[DFT-PBEsol] Sn2Si3Ge4C (P3m1), 4 GPa: calculated VBM–CBM gap = 0.00 eV
[PBEsol+U] Sr2Mn2O5 (Pbam), spins alternating (100) planes: largest local spin magnetic moment μ_spin = 3.587 μ_B, total energy relative to the ferromagnetically initialized calculation = 40.60 meV per Mn atom; vs measured: Sr2Mn2O5 (Pbam): ordered moment = 3.44 μB (for Mn, 20 K, neutron powder diffraction)
[DFT-PBE] TiVP (Pnma): a-axis lattice constant = 6.369 Å, unit-cell parameter b = 3.345 Å, unit-cell edge length c = 7.659 Å
[vdW-DF-cx] BaY2Ta2O9 (I4/mmm), 4 GPa: mh* (harmonic average over directions) = 1.348 m_e
[HSE06@PBE] PbGeO2 (Cmc2_1), constrained to the SnGeO2 lattice: calculated VBM–CBM gap = 2.28 eV
[SevenNet-0+D3(BJ) (machine-learned potential)] NaLi3H4 (Pmmm), biaxially strained by -0.75% in the (100) plane: V/N = 8.5 Å^3/atom
[DFT-PBE] TiAlB4 (Pmmm): formation enthalpy = -0.51 eV atom⁻¹
[PET-OMat-S (machine-learned potential)] PbGeSi (Imma): lowest optical phonon frequency at Γ (imaginary shown as negative) = 28.84 cm^-1
[PET-OMAD-S+D3(BJ) (machine-learned potential)] In2Ga3P3As2 (Cm), biaxially strained by -2.25% in the (100) plane: V/N = 21.8 Å^3/atom
[DFT-PBE] Rb5Br4I (P4/mmm), 1.5 GPa: V/N = 39.2 Å^3/atom
[DFT-PBEsol] CaSrTa2O6 (P4/mmm): mean density of states in a window of roughly ±0.2 eV centred on EF = 0.233 states/eV per atom, G_Hill = 70.69 GPa, VRH Young's modulus = 189.8 GPa, elastic constant C11 = 424.9 GPa, elastic constant C12 = 86.00 GPa, elastic constant C13 = 89.85 GPa
[GW (G0W0@PBE)] InGaN2 (P3m1), +2% biaxial strain in the (0001) plane: calculated minimum direct band gap = 0.463 eV; vs measured: In0.5Ga0.5N (alloy, wurtzite, P63mc): band gap = 1.75 eV (film, 295 K, optical absorption)
[RPBE] Ru2Al3 (I4/mmm) (remark: doubtful): mean density of states in a window of roughly ±0.2 eV centred on EF = 0.280 states/eV per atom
[DFT-PBEsol] FeB-type hafnium monosilicide, biaxially strained by -1% in the (001) plane: mean density of states in a window of roughly ±0.2 eV centred on EF = 0.235 states/eV per atom
[MACE-MPA-0 (machine-learned potential)] Zr3Nb2O10 (C2/m): incompressibility = 250 GPa
[r²SCAN+D3(BJ)] zirconium trichloride (P6_3/mcm) (remark: doubtful: the k-points may have missed a band edge, or a crossing of bands): mean density of states in a window of roughly ±0.2 eV centred on EF = 0.063 states/eV per atom
[vdW-DF-C09] cubic tungsten trioxide (remark: doubtful): me* = 0.22 m_e; vs measured: WO3 (P21/c): electron mass = 0.9 m_e (298 K, approximate value)
[DFT-HSE06] In3TeSeS (Cm), biaxially strained by +1% in the (100) plane (remark: doubtful: the step to a band edge, which was taken from another method's bands, may not hold here): calculated VBM–CBM gap = 0.99 eV
[DFT-r2SCAN] α-strontium disilicide, biaxially strained by -1.5% in the (111) plane: lowest optical phonon frequency at Γ (imaginary shown as negative) = 68.43 cm^-1
[HSE06@PBE] rocksalt rubidium hydride, biaxially strained by +1.5% in the (001) plane: calculated minimum direct band gap = 3.829 eV; vs measured: unstrained RbH (Fm-3m): optical gap = 4.91 eV (at an unstated temperature, by optical transmission)
[WC] RbAgI2 (P-3m1), 4 GPa: V/N = 31.8 Å^3/atom
[WC] FePdNi (Imm2): net spin moment = 1.25 Bohr magnetons per atom
[MACE-MPA-0 (machine-learned potential)] Hf3ZrN4 (Cmmm), biaxially strained by +1.5% in the (001) plane: V/N = 12.0 Å^3/atom
[DFT-PBEsol] ScV3As5 (P-62m), 2 GPa: mean density of states in a window of roughly ±0.2 eV centred on EF = 0.758 states/eV per atom, spin polarisation near the Fermi level = 32.06 %, largest local spin magnetic moment μ_spin = 0.813 μ_B
[DFT-PBEsol] Al4PAs3 (Pmm2): V/N = 22.3 Å^3/atom
[Stillinger-Weber (force field)] HgZn5S4Se2 (Cm) (remark: without LO-TO splitting): highest phonon wavenumber at q = 0 (without LO–TO splitting) = 449 cm^-1
[MACE-MPA-0 (machine-learned potential)] Ag2CuIn (P4/mmm): lowest optical phonon frequency at Γ (imaginary shown as negative) = 76.67 cm^-1
[DFT-r2SCAN] ScAlN2 (R-3m): calculated minimum direct band gap = 3.032 eV
[DFT-PBE] In4N3As (Amm2), biaxially strained by +1% in the (010) plane: a-axis lattice constant = 3.746 Å, unit-cell parameter b = 7.561 Å, unit-cell edge length c = 10.91 Å, ρ = 6.194 g/cm^3, average distance from each atom to its closest neighbor = 2.267 Å, distance from arsenic to the closest atom in its first coordination shell = 2.538 Å
[DFT-PBEsol] HgGeTe2, freestanding sheet, biaxial strain ε∥ = -1.2%: E_strain = 1.674 meV per atom, mean normal membrane stress (tension positive) = -0.385 N/m
[revPBE] SnSiO4 (I-4) (remark: doubtful): mh* (harmonic average over directions) = 4.808 m_e
[PW91] GaAlN2 (P3m1): incompressibility = 178 GPa